Simulation summary

| Formula | Space group | System | Theory | Remark | Result | observed |
|---|---|---|---|---|---|---|
| ordered GaP0.5Sb0.5 | P-4m2 | - | DFT (PBEsol) | - | density ρ 5.044 g cm⁻³; average nearest-neighbor distance ⟨dNN⟩ 2.458 Å; unit-cell edge length a 4.080 Å; c-axis lattice parameter 5.780 Å; mean bond length between the Ga site and its 4 nearest neighbours 2.503 Å | - |
| YScTi2O6 | P21/c | - | DFT (PBEsol) | - | mean bond length between the Ti site and its 4 nearest neighbours 2.016 Å | - |
| CaMgB8 | Pmn21 | biaxial ε∥ = -0.5%, (001) plane | PET-OMat-S (machine-learned potential) | - | atomic volume 9.4 Å3/atom | - |
| SnGeSiN4 | I212121 | - | HSE06@PBE | - | calculated VBM–CBM gap 3.01 eV | - |
| YZrS2 | R-3m | under 12 GPa pressure | DFT-LDA | - | D(E) averaged from about 0.2 eV below to about 0.2 eV above EF 0.422 states/eV per atom; avg. Fermi velocity vF 8.097 10⁵ m/s | - |
| TlAuS2 | P63/mmc | - | AM05 | doubtful: it includes the strain energy of another functional's geometry | formation energy from the elements 0.03 eV/atom | - |
| orthorhombic TiNiSi | - | - | DFT (PBEsol) | - | atomic volume 12.8 Å3/atom | volume = 13.19 Å³/atom (diffraction) |
| ordered Sn0.125Si0.875 | P-43m | cell parameters taken from Si7Ge | DFT (PBE) | - | average nearest-neighbor distance ⟨dNN⟩ 2.368 Å; mean bond length between the Sn site and its 4 nearest neighbours 2.503 Å | - |
| Pb2HfRuO6 | Fm-3m | +2.25% [110] uniaxial strain | r2SCAN meta-GGA | - | D(E) averaged from about 0.2 eV below to about 0.2 eV above EF 0.272 states/eV per atom; spin polarisation of the electronic states near the Fermi level -100 %; largest on-site spin moment 1.427 μB | - |
| L12 ScPd3 | Pm-3m | cell parameters taken from LuPd3 | PET-MAD-S 1.6 (machine-learned potential) | - | G_VRH 46.25 GPa; Young's modulus (Voigt–Reuss–Hill average) 120.3 GPa; C11 149.9 GPa; C12 75.34 GPa; C44 53.44 GPa; polycrystalline Poisson's ratio ν (Hill average) 0.300 | - |
| MnCdTe2 | P-3m1 | - | PET-OMat-S (machine-learned potential) | - | G_VRH 10.29 GPa; Young's modulus (Voigt–Reuss–Hill average) 28.78 GPa; C11 64.91 GPa; C12 38.39 GPa; C13 37.83 GPa; C33 69.09 GPa | - |
| rutile-type calcium chloride | - | under 3 GPa pressure | SCAN | - | directional harmonic mean hole mass ⟨1/mh*⟩⁻¹ 1.908 m₀ | - |
| Cu2SnMoSe6 | R3 | - | r2SCAN meta-GGA | doubtful: it includes the strain energy of another functional's geometry | formation energy from the elements -0.26 eV/atom | - |
| In3PAs2 | Imm2 | - | DFT (PBE) | doubtful | G_VRH 26.17 GPa; Young's modulus (Voigt–Reuss–Hill average) 67.16 GPa; polycrystalline Poisson's ratio ν (Hill average) 0.283; theoretical Vickers hardness (Hv, empirical model) 3.952 GPa; vL (polycrystal) 4.139 km/s; isotropic aggregate VS 2.277 km/s | - |
| ruthenium (Ru) | - | biaxial ε∥ = +2.25%, (0001) plane | GFN1-xTB (tight binding) | - | lowest zone-center optical phonon frequency (negative if imaginary) 152.3 cm^-1 | - |
| ordered BaGeSe1.5Te1.5 | Cm | - | AM05 | doubtful: it includes the strain energy of another functional's geometry | formation energy from the elements -0.70 eV/atom | - |
| TiPBr | P-6m2 | biaxial ε∥ = -0.75%, (0001) plane | rVV10 | without LO-TO splitting | highest-frequency Γ mode without LO–TO splitting 427 cm^-1 | - |
| CoCuAl | P3m1 | - | DFT (PBEsol) | - | C12 115.8 GPa; C13 86.36 GPa; C33 288.7 GPa; C44 58.01 GPa; largest on-site spin moment 0.878 μB; directionally averaged bare plasma frequency 4.850 eV | - |
| 15R-SiC | R3m | +0.5% uniaxial strain along [0001] | DFT (PBEsol) | - | atomic volume 10.4 Å3/atom | unstrained SiC (P3m1): volume = 10.34 Å³/atom (diffraction) |
| MgGa2As2 | R-3m | - | DFT (PBE) | without LO-TO splitting | highest-frequency Γ mode without LO–TO splitting 257 cm^-1 | - |
| CuBiPCl | Pmn21 | - | DFT (PBEsol) | - | electron effective mass 0.23 m₀ | - |
| AuAg2Cu2In7 | P2 | (001) in-plane biaxial strain of -3%, no out-of-plane cell relaxation | DFT-LDA | - | calculated VBM–CBM gap 0.00 eV | - |
| InSc2BN4 | Cm | - | DFT (PBEsol) | - | formation energy from the elements -0.86 eV/atom | - |
| Pb3Si3CGe5 | P3m1 | - | optB88-vdW | - | atomic volume 25.4 Å3/atom | - |
| cubic tungsten trioxide | - | +2% uniaxial deformation along [001], cell otherwise fixed | DFT (PBE) | - | lowest zone-center optical phonon frequency (negative if imaginary) -390.1 cm^-1 | - |
| YPt5 | P6/mmm | cell parameters taken from YRh5 | DFT-LDA | doubtful | D(E) averaged from about 0.2 eV below to about 0.2 eV above EF 0.575 states/eV per atom | - |
| Ag2CuIn | P3m1 | - | rev-vdW-DF2 | - | calculated VBM–CBM gap 0.00 eV | - |
| ZnTe | P63mc | +1% uniaxial strain along [0001] | PET-MAD-S 1.6 (machine-learned potential) | - | atomic volume 28.7 Å3/atom | unstrained ZnTe (F-43m): volume = 28.08 Å³/atom (diffraction) |
| Pb2BiNbO6 | P4/mmm | - | DFT (PBEsol) | - | total density of states (TDOS) at EF 0.210 states/eV per atom | - |
| Mo4Te3 | R-3m | -0.8% biaxial strain in the (0001) plane | DFT (PBE) | - | D(E) averaged from about 0.2 eV below to about 0.2 eV above EF 0.778 states/eV per atom; ΔE vs. the undeformed cell 2.048 meV per atom; avg. in-plane stress (+ = tension) -1.633 GPa | - |
| Re3Mn3In2C2 | P-4m2 | - | DFT (PBEsol) | not the ground state | unit-cell edge length a 4.031 Å; c-axis lattice parameter 7.989 Å; density ρ 12.50 g cm⁻³; average nearest-neighbor distance ⟨dNN⟩ 2.155 Å; shortest Re–X distance (X in the first shell) 2.017 Å; maximum first-shell bond length around rhenium 2.069 Å | - |
| ordered Sr0.5Ca0.5CO3 | Pmc21 | (001) in-plane biaxial strain of +2.25%, no out-of-plane cell relaxation | r2SCAN meta-GGA | - | ΔE vs. the undeformed cell 5.684 meV per atom; avg. in-plane stress (+ = tension) 3.631 GPa | - |